DFT results

formula	symmetry	case	functional	remark	result	experiment
tetragonal YNiInSi2	I-4m2, tetragonal	-	PBEsol	-	lowest optical phonon at the zone centre (negative if imaginary) 88.72 cm⁻¹	-
trigonal Zr4S5Te3	P3m1, trigonal	-	rVV10	without LO-TO splitting	highest zone-center phonon 311 cm-1	-
triclinic Au2SnGeAs2	P1, triclinic	-	r²SCAN	-	density 8.646 g/cm³; mean distance to the nearest neighbour 2.512 Å; mean distance from Sn to its 4 nearest neighbours 2.640 Å; mean distance from Ge to its 4 nearest neighbours 2.541 Å	-
Pb2SnS2Te	P-3m1	-	CAM-B3LYP	-	calculated smallest direct gap 2.831 eV	-
tetragonal MgAg2SnS4	I-42m, tetragonal	-	r²SCAN	-	density 4.231 g/cm³; mean distance to the nearest neighbour 2.458 Å; lattice constant a 5.656 Å; lattice constant c 11.95 Å; mean distance from the Sn site to its 4 nearest neighbours 2.419 Å	-
tetragonal Be2SSe	P-4m2, tetragonal	biaxially strained by -1% in the (100) plane	r²SCAN	-	lowest optical phonon at the zone centre (negative if imaginary) 192.3 cm⁻¹; mean lattice thermal conductivity at 300 K 83.31 W/(m K); lattice thermal conductivity across the c axis at 300 K 89.92 W/(m K); lattice thermal conductivity along the c axis at 300 K 70.09 W/(m K); mean lattice thermal conductivity at 300 K with a single isotope of each element 109.8 W/(m K)	-
hexagonal Cr3N	P-6m2, hexagonal	-	HISS	-	density of states within about 0.2 eV of the Fermi level 0.255 states/eV per atom; spin polarisation near the Fermi level 87.98 %; largest spin moment on one atom 4.196 μB	-
rhombohedral perovskite LaGaO3	-	-	HISS	-	volume 11.6 Å³/atom	volume = 11.91 Å³/atom (diffraction)